Computed values

r²SCAN run on Ti3IrN in Cmcm finished: G-modulus = 113 GPa, Young modulus = 290 GPa
r²SCAN run on Ag2Au5 in C2/c, (201) surface finished: work function φ = 5.0 eV
the study of adsorption in HSE06 (starting from r2SCAN's structures) run on ZrGeO4 in I41/a, (001) surface finished: E_ads of H2O (HSE06) = -0.81 eV, E_ads of NH3 (HSE06) = -0.89 eV, HSE06 adsorption energy difference (H2O minus NH3) = 0.08 eV
PBEsol ΔSCF, scaled to measurement run on RbYO2 in R-3m finished: estimated lowest 4f→5d absorption energy of Ce³⁺ = 2.31 eV
r²SCAN run on Zn2TeI3 in P21/c finished: high-frequency dielectric constant ε_∞ (r2SCAN) = 4.94
r²SCAN run on Mg2GeO4 in Imma finished: net spin moment = 0.0 μB/atom
the study of adsorption in BEEF-vdW (on RPBE's structures) run on ThCo2Ni3 in Cmmm, (010) surface finished: BEEF-vdW ensemble standard deviation of the OH adsorption energy = 0.31 eV, σ_BEEF-vdW(ΔE_ads(Cl)) = 0.19 eV, BEEF-vdW ensemble uncertainty in the adsorption energy difference between Cl and OH = 0.16 eV
r²SCAN run on Ta2Rh3Pd3 in Pmmm finished: ρ = 13.89 g cm⁻³, energy above the convex hull of competing phases = 23 meV atom⁻¹, E_coh = 6.08 eV/atom, total density of states (TDOS) at E_F = 0.46 per eV per atom
r²SCAN run on Sr3Ru2O9 in P-1 finished: G-modulus = 30 GPa, Young modulus = 77 GPa
r2SCANh run on Sr24InSb8O3(BO3)7 in P-6m2 finished: atomic volume = 22 Å^3/atom
r²SCAN run on CaRh3 in C2/m finished: ρ = 8.42 g cm⁻³, energy above the convex hull of competing phases = 48 meV atom⁻¹, E_coh = 4.87 eV/atom, total density of states (TDOS) at E_F = 1.07 per eV per atom
r2SCANh run on AgCu15P16N32 in I-4 finished: theoretical band gap E_g = 3.0 eV